DFT results

We ran r2SCAN on Sc2InN3 (P-3m1) (remark: doubtful: it includes the strain energy of another functional's geometry) and found that its formation energy per atom is -1.44 eV atom⁻¹. When PtOTe (P3m1) is calculated with PBE, the modulus of rigidity (Hill average) is 18.90 GPa, the Young's modulus (Voigt–Reuss–Hill average) is 53.00 GPa, the stiffness matrix element C11 is 177.6 GPa, the stiffness matrix element C12 is 80.16 GPa, the stiffness matrix element C13 is 61.58 GPa and the stiffness matrix element C33 is 97.37 GPa. We ran PET-MAD-S 1.6 (machine-learned potential) on α-cesium chloride and found that its V/N is 35.5 A^3/atom. When CsCl (Pm-3m) is measured, the volume is 35.04 Å³/atom (diffraction). We ran GFN1-xTB (tight binding) on a sheet of WMoSe4 (remark: without LO-TO splitting) and found that its top zone-centre optical mode is 308 cm-1. We ran HSE06 on CuZn5O6 (Cm) and found that its net magnetization is 0.08 μB per atom. When Zr3TiN4 (R-3m) (-3% biaxial strain in the (0001) plane, other dimensions held) is calculated with PBEsol, the computed bandgap energy is 0.00 eV. When LiPd2As (Fm-3m) is calculated with PBE, the V/N is 14.6 A^3/atom. We ran AM05 on rock-salt VC (Fm-3m) and found that its near-Fermi-level density of states (DOS, window half-width ≈ 0.2 eV) is 0.536 states/eV per atom, its mean carrier speed at the Fermi energy is 4.893 10⁵ m/s, its modulus of rigidity (Hill average) is 228.3 GPa, its Young's modulus (Voigt–Reuss–Hill average) is 555.0 GPa, its stiffness matrix element C11 is 702.1 GPa and its stiffness matrix element C12 is 136.7 GPa. Experimentally, it has a shear modulus of 157 GPa (298 K) and a Young's modulus of 430 GPa (polycrystal, ultrasonic). When monoclinic indium monoselenide (C2/m) is calculated with PBE+D3(BJ), the V/N is 25.7 A^3/atom. When TiNiCo2Si2 (P21/c) (under +1.2% shear between [100] and [010]) is calculated with PET-OMat-S (machine-learned potential), the energy difference ΔE with respect to the unstrained lattice is 0.467 meV/atom and the shear stress τ is 1.050 GPa. We ran PBE on CdMnO2 (R-3m) ((0001) in-plane biaxial strain of +2.25%, no out-of-plane cell relaxation) (remark: not the ground state) and found that its maximum spin magnetic moment on a single atom is 4.423 μ_B, its energy difference ΔE with respect to the unstrained lattice is 11.22 meV/atom, its average in-plane normal stress (+ tensile, − compressive) is 6.376 GPa and its mean carrier speed at the Fermi energy is 2.360 10⁵ m/s. We ran vdW-DF-cx on Hf2Ta2TiSe10 (P3m1) and found that its near-Fermi-level density of states (DOS, window half-width ≈ 0.4 eV) is 0.353 states/eV per atom. We ran PET-OMat-S (machine-learned potential) on ScBi2FeO6 (R3) and found that its stiffness matrix element C44 is 45.04 GPa, its Poisson's ratio from the Hill-averaged bulk and shear moduli is 0.297, its polycrystalline P-wave velocity is 4.702 km/s, its isotropic aggregate VS is 2.527 km/s and its elastic-constant Debye temperature TD is 353.1 K. When CdZnSi (P-6m2) (at a pressure of 12 GPa) is calculated with PBE, the near-Fermi-level density of states (DOS, window half-width ≈ 0.2 eV) is 0.329 states/eV per atom. When NbTeF2 (P4/mmm) ((001) plane strained biaxially by +1.2%) is calculated with PBEsol, the near-Fermi-level density of states (DOS, window half-width ≈ 0.2 eV) is 0.587 states/eV per atom, the mean carrier speed at the Fermi energy is 4.521 10⁵ m/s, the energy difference ΔE with respect to the unstrained lattice is 4.186 meV/atom and the average in-plane normal stress (+ tensile, − compressive) is 2.690 GPa. When cubic perovskite rubidium zinc fluoride (Pm-3m) ((110) in-plane biaxial strain of +2%, no out-of-plane cell relaxation) is calculated with r2SCAN, the me* is 0.44 mₑ.